{"formula": "tetragonal Cr4Ru", "sg": "I4/m, tetragonal", "case": "-2% biaxial strain in the (001) plane", "xc": "PBEsol", "theoretical energy band gap [eV]": 0.00}
{"formula": "tetragonal Mg2BeZnSe4", "sg": "I-42m, tetragonal", "xc": "HISS+SOC", "theoretical energy band gap [eV]": 3.65}
{"formula": "rhombohedral CuSn2Sb", "sg": "R-3m, rhombohedral", "xc": "WC", "theoretical energy band gap [eV]": 0.00}
{"formula": "rhombohedral GeSe", "sg": "R-3m, rhombohedral", "case": "on the lattice of GeTe", "measured": "unstrained GeSe (orthorhombic, Pnma): band gap 1.14 eV (single crystal)", "xc": "HSEsol+SOC", "theoretical energy band gap [eV]": 0.61}
{"formula": "rhombohedral perovskite LaGaO3", "case": "+3.6% uniaxial strain along [1-100]", "measured": "unstrained LaGaO3 (orthorhombic perovskite, Pnma): band gap 4.4 eV", "xc": "HLE16", "remark": "doubtful", "theoretical energy band gap [eV]": 1.86}
{"formula": "rhombohedral Cd5Se2Te3", "sg": "R3m, rhombohedral", "measured": "CdSe0.4Te0.6 (alloy): band gap 1.32 eV (minimum of gap versus composition)", "xc": "PBEsol+U", "remark": "doubtful: the gap is so narrow that the bands may be crossed or inverted", "theoretical energy band gap [eV]": 0.12}
{"formula": "tetragonal BaCu2O2", "sg": "I4_1/amd, tetragonal", "xc": "HSE06+D3(BJ)", "theoretical energy band gap [eV]": 2.63}
{"formula": "orthorhombic AgCd2InSe2S2", "sg": "Fmm2, orthorhombic", "xc": "PBEsol", "theoretical energy band gap [eV]": 0.39}
{"formula": "monoclinic K2NaH2F", "sg": "Cm, monoclinic", "case": "+2.4% biaxial strain in the (001) plane", "xc": "DD-RSH-CAM", "theoretical energy band gap [eV]": 6.38}
{"formula": "tetragonal CaNb2Ir2", "sg": "I4/mmm, tetragonal", "xc": "rSCAN", "theoretical energy band gap [eV]": 0.00}
{"formula": "orthorhombic InAl3P2As2", "sg": "Amm2, orthorhombic", "case": "+2.4% uniaxial strain along [100]", "xc": "HSE06", "theoretical energy band gap [eV]": 1.88}
{"formula": "stannite-type Cu2ZnSnS4", "case": "+2.25% uniaxial strain along [100], other dimensions held", "xc": "r2SCANh", "theoretical energy band gap [eV]": 0.97}
{"formula": "tetragonal Sr2IrGaN", "sg": "P4/mmm, tetragonal", "xc": "HSE06", "theoretical energy band gap [eV]": 0.00}
{"formula": "orthorhombic Ba4SSe3", "sg": "Pmmm, orthorhombic", "xc": "DD-r2SCANH", "theoretical energy band gap [eV]": 3.60}
{"formula": "hexagonal SrCuSb", "sg": "P-6m2, hexagonal", "case": "on the lattice of SrPtSb", "xc": "r2SCAN", "theoretical energy band gap [eV]": 0.00}
{"formula": "monoclinic In2TeSe", "sg": "Cm, monoclinic", "case": "+2% uniaxial strain along [010]", "xc": "HISS+SOC", "theoretical energy band gap [eV]": 1.11}
{"formula": "rhombohedral Be3CdZn3S7", "sg": "R3m, rhombohedral", "xc": "HSE06", "theoretical energy band gap [eV]": 2.99}
{"formula": "trigonal In5GaP5As", "sg": "P3m1, trigonal", "case": "-2% biaxial strain in the (11-20) plane", "xc": "r2SCAN", "theoretical energy band gap [eV]": 0.50}
{"formula": "rhombohedral AgAl4", "sg": "R-3m, rhombohedral", "case": "+1% uniaxial strain along [11-20]", "xc": "PBEsol", "theoretical energy band gap [eV]": 0.00}
{"formula": "cubic LiZrIrSn", "sg": "F-43m, cubic", "xc": "HSE06", "theoretical energy band gap [eV]": 2.22}
{"formula": "MgZnSSe", "sg": "P63mc", "case": "at 4 GPa", "xc": "PBEsol", "theoretical energy band gap [eV]": 2.15}
{"formula": "rhombohedral CaMn3O6", "sg": "R3, rhombohedral", "xc": "HSE06", "theoretical energy band gap [eV]": 2.62}
{"formula": "orthorhombic AlNbO4", "sg": "Pnc2, orthorhombic", "xc": "BLYP+U", "theoretical energy band gap [eV]": 3.17}
{"formula": "AgPtCuAl", "sg": "Pmmm", "xc": "HSE06", "theoretical energy band gap [eV]": 0.00}
{"formula": "orthorhombic Ga2In4N3As3", "sg": "Pmm2, orthorhombic", "xc": "PBEsol", "theoretical energy band gap [eV]": 0.00}
{"formula": "Mg2Zn2SSe3", "sg": "P3m1", "case": "+2% uniaxial strain along [11-20]", "xc": "B1WC", "theoretical energy band gap [eV]": 2.49}
{"formula": "triclinic NaICl", "sg": "P1, triclinic", "xc": "HSE06", "theoretical energy band gap [eV]": 3.16}
{"formula": "tetragonal VSbO5", "sg": "P4/nmm, tetragonal", "xc": "vdW-DF2", "theoretical energy band gap [eV]": 0.93}
{"formula": "tetragonal Sc4PS4", "sg": "I4/m, tetragonal", "xc": "HSE06", "theoretical energy band gap [eV]": 0.00}
{"formula": "cubic BaSrSi", "sg": "F-43m, cubic", "xc": "TASK", "theoretical energy band gap [eV]": 0.85}
{"formula": "tetragonal SnGeO4", "sg": "I-4m2, tetragonal", "case": "-2.4% biaxial strain in the (001) plane", "xc": "r2SCANh", "theoretical energy band gap [eV]": 3.01}
{"formula": "Mg3YZn4", "sg": "P4/mmm", "xc": "OFR2", "theoretical energy band gap [eV]": 0.00}